{"formula": "PbFCl-type LaSF", "xc": "r2SCAN meta-GGA", "volume [A^3/atom]": 19.0, "measured": "volume = 19.09 Å³/atom (diffraction)"}
{"formula": "NbWMo2", "sg": "F-43m", "xc": "MACE-MPA-0 (machine-learned potential)", "volume [A^3/atom]": 16.4}
{"formula": "V2NiCu", "sg": "P4/mmm", "xc": "MACE-MPA-0 (machine-learned potential)", "volume [A^3/atom]": 12.5}
{"formula": "AlHg3Sr2", "sg": "P-6m2", "xc": "DFT (PBEsol)", "volume [A^3/atom]": 26.9}
{"formula": "Ti3Ni4Ge2Sn2", "sg": "Immm", "xc": "r2SCAN meta-GGA", "volume [A^3/atom]": 15.3}
{"formula": "Ga2Zn4Y", "sg": "Cmmm", "xc": "DFT (PBEsol)", "volume [A^3/atom]": 16.5}
{"formula": "AlAg", "sg": "P6_3/m", "xc": "OFR2", "volume [A^3/atom]": 17.6, "measured": "AlAg (R-3m): volume = 17.18 Å³/atom (diffraction)"}
{"formula": "SrC2", "sg": "C2/m", "xc": "r2SCAN meta-GGA", "volume [A^3/atom]": 19.4, "measured": "SrC2 (I4/mmm): volume = 19.09 Å³/atom (diffraction)"}
{"formula": "W2MoGe2Si4", "sg": "I4mm", "xc": "DFT (PBEsol)", "volume [A^3/atom]": 13.8}
{"formula": "AuAgLa2Si2", "sg": "C2/m", "xc": "HSE06 hybrid DFT", "volume [A^3/atom]": 23.4}
{"formula": "Cu2Pt", "sg": "I4_1/amd", "xc": "PET-OMat-S (machine-learned potential)", "volume [A^3/atom]": 13.2}
{"formula": "SrNaAs", "sg": "F-43m", "xc": "MACE-MPA-0 (machine-learned potential)", "volume [A^3/atom]": 30.6, "measured": "SrNaAs (P-62m): volume = 27.04 Å³/atom (diffraction)"}
{"formula": "IrPTe", "sg": "P213", "xc": "HSE06 hybrid DFT", "volume [A^3/atom]": 18.2}
{"formula": "TaNb3Sn2O12", "sg": "P1", "xc": "r2SCAN+D3(BJ)", "volume [A^3/atom]": 12.9}
{"formula": "Ba3CaSn2Sb4", "sg": "C2", "xc": "DFT (PBEsol)", "volume [A^3/atom]": 33.3}
{"formula": "Al3RhNb2", "sg": "P6_3/mmc", "xc": "DFT (PBEsol)", "volume [A^3/atom]": 15.2}
{"formula": "Cu9Ag", "sg": "C2/m", "xc": "EAM (force field)", "volume [A^3/atom]": 12.4}
{"formula": "Y3Pt2Ga4", "sg": "C2/m", "xc": "DFT (PBEsol)", "volume [A^3/atom]": 19.5}
{"formula": "Au4Ti", "sg": "I4/m", "xc": "DFT (PBEsol)", "volume [A^3/atom]": 16.5}
{"formula": "FeMn3B4", "sg": "Pc", "xc": "MACE-MPA-0 (machine-learned potential)", "volume [A^3/atom]": 7.8}
{"formula": "AgRuScY", "sg": "P4mm", "xc": "r2SCAN meta-GGA", "volume [A^3/atom]": 19.9}
{"formula": "RbLiO", "sg": "Pnma", "xc": "DFT (PBEsol)", "volume [A^3/atom]": 16.6, "measured": "volume = 17.11 Å³/atom (diffraction)"}
{"formula": "La6PSb5", "sg": "C2/m", "xc": "MACE-MPA-0 (machine-learned potential)", "volume [A^3/atom]": 33.9}
{"formula": "Mg2AuPt", "sg": "R-3m", "xc": "DFT (PBEsol)", "volume [A^3/atom]": 16.8}
{"formula": "CrAgTe2", "sg": "R-3m", "xc": "CHGNet 0.3.0 (machine-learned potential)", "volume [A^3/atom]": 28.6}
{"formula": "CuNiTa", "sg": "P-6m2", "xc": "DFT (PBEsol)", "volume [A^3/atom]": 13.0}
{"formula": "ordered Ba0.5Sr0.5Al", "sg": "Cmcm", "xc": "DFT-LDA", "volume [A^3/atom]": 35.4}
{"formula": "Zn2CaCs2S4", "sg": "C2/m", "xc": "vdW-DF-C09", "volume [A^3/atom]": 25.0}
{"formula": "Al6AuLa2Ge4", "sg": "R-3m", "xc": "r2SCAN meta-GGA", "volume [A^3/atom]": 21.4}
{"formula": "CoAuCuSn3", "sg": "P-3m1", "xc": "PET-OMat-S (machine-learned potential)", "volume [A^3/atom]": 19.7}
{"formula": "Nb3WMo8", "sg": "Immm", "xc": "MACE-MPA-0 (machine-learned potential)", "volume [A^3/atom]": 16.3}
{"formula": "AuMgBa2", "sg": "R3m", "xc": "r2SCAN meta-GGA", "volume [A^3/atom]": 43.0}